Computed values

When monoclinic Mo$_{3}$WS$_{4}$Se$_{4}$ [No. 6] ((001)-plane biaxial strain: -1%) is calculated with HSE06@PBE, the calculated smallest direct gap is 1.554 eV.

We ran HSE06@PBE on hexagonal AgRb$_{5}$Se$_{3}$ [No. 189] and found that its calculated smallest direct gap is 1.776 eV.

When LiGaAsCl [I212121] (-1% biaxial strain in the (010) plane) is calculated with HSE06@PBE, the calculated smallest direct gap is 1.890 eV.

When monoclinic GeSiO$_{4}$ [No. 5] is calculated with HSE06@PBE, the calculated smallest direct gap is 6.300 eV.

We ran WC on monoclinic GeAs$_{2}$S$_{2}$Te$_{2}$ [No. 8] (at 4 gigapascals) (remark: doubtful: the gap is so narrow that the bands may be crossed or inverted) and found that its calculated smallest direct gap is 0.220 eV.

When monoclinic Zn$_{2}$CdSSe$_{2}$ [No. 8] (+1% strain along [100], no Poisson relaxation) is calculated with GGA-PBEsol, the calculated smallest direct gap is 1.068 eV.

When a two-dimensional (2D) nanosheet of Cd$_{2}$SSe is calculated with HSE03, the calculated smallest direct gap is 2.545 eV.

We ran HSE06@PBE on trigonal tellurium [No. 152] and found that its calculated smallest direct gap is 0.728 eV. Experimentally, it has a band gap of 0.32 eV (trigonal, quoted from earlier literature).

When CsLaHf2O6 [P4/mmm] is calculated with HSE06@PBE, the calculated smallest direct gap is 5.198 eV.

We ran HSE06@PBE on monoclinic niobia [No. 10] and found that its calculated smallest direct gap is 4.241 eV. In experiments on Nb2O5 (orthorhombic, Pbam), the band gap is 3.5 eV.

We ran GGA-PBE on orthorhombic Al$_{2}$ScYN$_{4}$ [No. 25] ((001) biaxial strain, ε$_{∥}$ = -3%, ε$_{⊥}$ = 0) and found that its calculated smallest direct gap is 0.682 eV.

We ran GLLB-SC on BaSnN2C2S2Cl2 [Pm] and found that its calculated smallest direct gap is 4.326 eV.

When spinel MgGa2O4 [Fd-3m] is calculated with B3LYP, the calculated smallest direct gap is 5.429 eV.

We ran PBEsol0 on trigonal Al$_{3}$PBiSb [No. 156] and found that its calculated smallest direct gap is 0.807 eV.

We ran DFT-LDA on monoclinic Ag$_{2}$GeS$_{3}$ [No. 9] and found that its calculated smallest direct gap is 0.270 eV. In experiments on Ag2GeS3 (Cmc21), the smallest direct gap is 2.13 eV (powder, UV-vis diffuse reflectance).

When orthorhombic Al$_{2}$Se$_{2}$ClBr [No. 25] ((001)-plane biaxial strain: -1.2%) is calculated with GW (G0W0 from PBE), the calculated smallest direct gap is 2.581 eV.